Calculated properties

[AM05] FeTeSe (Pmn21, no. 31) (remark: doubtful: the gap is so narrow that the bands may be inverted): CBM effective mass = 1.22 m_0
[PET-OMat-S (machine-learned potential)] ordered Ge0.5Si0.5O2 (Cmmm, no. 65), under uniaxial strain of -2% in the [001] direction (remark: without LO-TO splitting): highest Γ-point phonon frequency = 847 cm^-1
[GGA-PBE] AlInGa4As6 (Cm, no. 8), ε_biax = +2.4% in the (001) plane (remark: doubtful: the gap is so narrow that the bands may be crossed or inverted): theoretical direct band gap = 0.137 eV
[r²SCAN] Li2MgSb (P4/mmm, no. 123), with the lattice vectors of Li2MgBi: lowest ω_opt(Γ) (< 0 if imaginary) = 129.7 cm^-1
[GGA-PBEsol] Zr3Mo3GaSn (R3), +2.25% uniaxial strain along [1-100]: c-axis lattice parameter = 8.971 angstrom, mass per unit volume = 8.615 g cm⁻³, mean nearest-neighbour distance = 2.643 angstrom, min. Sn–1NN distance = 2.859 angstrom, longest Sn–neighbour distance in the first coordination sphere = 3.016 angstrom, mean strain normal to the load axis = -0.754 %
[LDA] α-tin (Fd-3m, no. 227): average DOS within approximately ±0.2 eV of the Fermi level = 0.065 states/eV per atom
[GGA-PBEsol] geikielite (magnesium titanate) (R-3, no. 148): mass per unit volume = 3.912 g cm⁻³, mean nearest-neighbour distance = 1.899 angstrom, unit-cell edge length a = 5.050 angstrom, c-axis lattice parameter = 13.86 angstrom, mean Ti-site bond distance (CN = 6) = 1.978 angstrom [lab value: density = 3.896 g/cm³ (geikielite, ilmenite type, 299 K, X-ray diffraction), a = 5.054, c = 13.898 Å (ilmenite, ceramic, hexagonal setting, X-ray diffraction)]
[GGA-PBEsol] ordered Sr0.5Ca0.5TiO3 (I-42m, no. 121) (remark: doubtful): CBM effective mass = 0.83 m_0
[LAK] cubic boron arsenide: mean atomic volume = 14.1 Å^3/atom [lab value: volume = 13.63 Å³/atom (diffraction)]
[PET-OMat-S (machine-learned potential)] ordered Sn0.25Ge0.25Si0.5O2 (Pmmm, no. 47): mean atomic volume = 9.7 Å^3/atom
[GGA-PBE] SrIn2P2 (P63/mmc, no. 194), under uniaxial strain of -1.5% in the [0001] direction: theoretical E_gap = 0.30 eV
[GGA-PBE] IrCo (R-3m, no. 166), ε_biax = -2.25% in the (0001) plane (remark: not the ground state): average DOS within approximately ±0.2 eV of the Fermi level = 1.419 states/eV per atom, mean carrier speed at the Fermi energy = 3.799 10⁵ m/s, spin polarization P close to the Fermi level = -6.95 %, largest local spin magnetic moment μ_spin = 1.497 Bohr magnetons, strain energy = 28.43 meV per atom, average in-plane stress (σxx + σyy)/2 (tensile > 0) = -16.45 GPa
[r²SCAN+rVV10] Zr8C3N5 (C2/m, no. 12), ordered, space group C2/m, 46% unlike pairs: average DOS within approximately ±0.4 eV of the Fermi level = 0.260 states/eV per atom, ΔE relative to the Cm configuration = -6.317 meV per atom
[LDA] rhombohedral Sb2Se3 (R-3m): lowest ω_opt(Γ) (< 0 if imaginary) = 57.76 cm^-1
[GGA-PBE] Ti2Si3C5 (P3m1, no. 156), at 4 GPa: mean atomic volume = 11.4 Å^3/atom
[SevenNet-l3i5 (machine-learned potential)] scandium tantalate (Pc, no. 7), at 12 GPa: mean atomic volume = 10.4 Å^3/atom
[GW (G0W0 from PBE)] CaMg2Sb2 (P-3m1, no. 164), ε_biax = +2.4% in the (10-10) plane: theoretical E_gap = 1.42 eV
[GGA-PBEsol] Cs2NiO2 (I4/mmm, no. 139), ε_biax = -0.8% in the (001) plane: mean atomic volume = 25.1 Å^3/atom
[MACE-MPA-0 (machine-learned potential)] TiSnS4, two-dimensional (2D) nanosheet, in-plane strain: +3%, biaxial (remark: without LO-TO splitting): highest Γ-point phonon frequency = 282 cm^-1
[LDA] MnMoGe2 (P21), +1% biaxial strain in the (001) plane: net spin moment = 0.57 Bohr magnetons per atom
[LDA] ordered W0.5Mo0.5S2, two-dimensional (2D) nanosheet, in-plane strain: +4%, biaxial: ionization potential = 5.87 eV
[WC] vanadium ditelluride, two-dimensional (2D) nanosheet, with the lattice vectors of CrTe2 (remark: doubtful): average DOS within approximately ±0.2 eV of the Fermi level = 0.614 states/eV per atom, spin polarization P close to the Fermi level = 10.44 %
[PBE+U] europium monoxide (Fm-3m, no. 225), under uniaxial strain of +0.5% in the [111] direction (remark: doubtful: the result may owe much to the strain of another method's geometry): average DOS within approximately ±0.2 eV of the Fermi level = 0.130 states/eV per atom, spin polarization P close to the Fermi level = 99.81 %
[GGA-PBEsol] molybdenum disulfide, two-dimensional (2D) nanosheet, with the lattice vectors of MoSe2: electron affinity χ = 4.82 eV
[GGA-PBE] TaSe2, sheet: average DOS within approximately ±0.2 eV of the Fermi level = 0.596 states/eV per atom
[PBE+D4] cubic perovskite CsCdF3 (Pm-3m): theoretical E_gap = 3.26 eV
[GGA-PBEsol] Sr3CaPtO6 (R-3c) (remark: doubtful: it includes the strain energy of another functional's geometry): E_f = -2.39 eV/atom
[GGA-PBEsol] LuFe6Ge3Si3 (P-6m2, no. 187), ε = +2.4% along [0001], all other strain components zero: average DOS within approximately ±0.4 eV of the Fermi level = 0.794 states/eV per atom, spin polarization P close to the Fermi level = -40.41 %, largest local spin magnetic moment μ_spin = 1.363 Bohr magnetons, uniaxial stress σ (positive in tension) = 7.540 GPa
[PBE+D3(BJ)] MgIn2Se4 (I-42d) (remark: doubtful): relative permittivity εr (electronic contribution, averaged over directions) = 8.212, directionally averaged long-wavelength refractive index = 2.866
[PET-OMat-S (machine-learned potential)] CrTiCN (Cm, no. 8), under uniaxial strain of +2.4% in the [010] direction: strain energy = 5.050 meV per atom, uniaxial stress σ (positive in tension) = 7.578 GPa
[GGA-PBE] bismuth sulfobromide, two-dimensional (2D) nanosheet, in-plane strain: -0.75%, biaxial: electron affinity χ = 4.86 eV
[r²SCAN] calcium carbonate (Pnma, no. 62), (001)-plane biaxial strain: +1.6%, cell clamped out of plane: theoretical E_gap = 5.48 eV